First-principles data

formula & symmetry & experiment & theory & remark & formation energy per atom [eV atom⁻¹] \\
\hline
RhNiP & P$\bar{6}$2m & - & DFT (PBEsol) & - & -0.68 \\
chalcopyrite MgSiP$_2$ & I$\bar{4}$2d & - & HSE06 hybrid DFT & doubtful: it includes the strain energy of another functional's geometry & -0.49 \\
Ca2LaTaO6 & P21/c & - & DFT (PBEsol) & - & -3.18 \\
Lu$_3$AsS$_2$ & P$\bar{3}$m1 & - & r²SCAN+SOC & - & -1.98 \\
Ca4Cd4SiGe3 & I4mm & - & SevenNet-0 (machine-learned potential) & - & -0.45 \\
Hf$_4$CN$_3$ & P4/mmm & - & MACE-MPA-0 (machine-learned potential) & - & -1.66 \\
fluorite-type PtAl$_2$ & Fm$\bar{3}$m & formation enthalpy -252 kJ/mol (quoted from the de Boer and Pretorius compilations) & SevenNet-l3i5 (machine-learned potential) & - & -0.92 \\
SrMgCu$_2$As$_2$ & P$\bar{3}$m1 & - & TM & doubtful: it includes the strain energy of another functional's geometry & -0.59 \\
V$_2$Al$_3$ & P4/m & - & HSE06 hybrid DFT & - & -0.29 \\
RbMnSe$_2$ & I$\bar{4}$m2 & - & AM05 & - & -0.59 \\
Ca4AsSeSCl & I-4m2 & - & MACE-MPA-0 (machine-learned potential) & - & -1.90 \\
Hg$_3$Mn$_3$Se$_4$Te$_2$ & P3m1 & - & DFT-LDA & not the ground state; doubtful: it includes the strain energy of another functional's geometry & 0.08 \\
YZnNiGe$_2$ & I$\bar{4}$m2 & - & DFT (PBEsol) & - & -0.62 \\
VPd2Zn & P4/mmm & - & HSE06 hybrid DFT & - & -0.45 \\
Ca$_3$Mg$_3$Ag$_2$Au$_4$ & Cm & - & HSE06 hybrid DFT & - & -0.51 \\
ordered InAs$_{0.2}$Sb$_{0.8}$ & Imm2 & - & PET-OMAD-S+D3(BJ) (machine-learned potential) & - & -0.01 \\